{"formula": "Al1 B5 N6", "sg": "R32", "xc": "revPBE+D3(BJ)", "calculated smallest direct gap [eV]": 3.763}
{"formula": "Al2 Ga1 In1 O6", "sg": "Cm", "xc": "HSE06@PBE", "calculated smallest direct gap [eV]": 3.814}
{"formula": "cadmium chloride", "sg": "Pnnm", "xc": "GGA-PBEsol", "calculated smallest direct gap [eV]": 2.691, "experiment": "CdCl2 (R-3m): band gap 6.4 eV (single crystal, near-normal-incidence reflectance)"}
{"formula": "Cd1 S2 Zn1", "sg": "P3m1", "case": "-3% biaxial strain in the (11-20) plane", "xc": "GW (G₀W₀@LDA)", "calculated smallest direct gap [eV]": 2.555}
{"formula": "Be1 Pb1 S1 Se1", "sg": "P6_3mc", "xc": "rev-vdW-DF2", "calculated smallest direct gap [eV]": 1.582}
{"formula": "Al1 As6 Ga6 In1 P2", "sg": "Cm", "case": "+0.75% shear strain between [100] and [010]", "xc": "PBE+D3", "calculated smallest direct gap [eV]": 0.683}
{"formula": "Sr2MgWS6", "sg": "I4/m", "xc": "r²SCAN", "calculated smallest direct gap [eV]": 0.572}
{"formula": "Rb2PbO3", "sg": "Cmc21", "xc": "GGA-PBE", "calculated smallest direct gap [eV]": 1.320}
{"formula": "Cd1 Hg1 Se2", "sg": "P3m1", "case": "-1% biaxial strain in the (0001) plane", "xc": "HSE", "calculated smallest direct gap [eV]": 0.589}
{"formula": "Mo1 O6 W1", "sg": "P2_1", "xc": "PW91", "calculated smallest direct gap [eV]": 1.110}
{"formula": "indium phosphide", "xc": "r2SCAN+D3(BJ)", "calculated smallest direct gap [eV]": 1.095, "experiment": "band gap 1.35 eV (cubic (-43m))"}
{"formula": "Mg1 S5 Zn4", "sg": "R3m", "xc": "GGA-PBEsol", "calculated smallest direct gap [eV]": 2.179}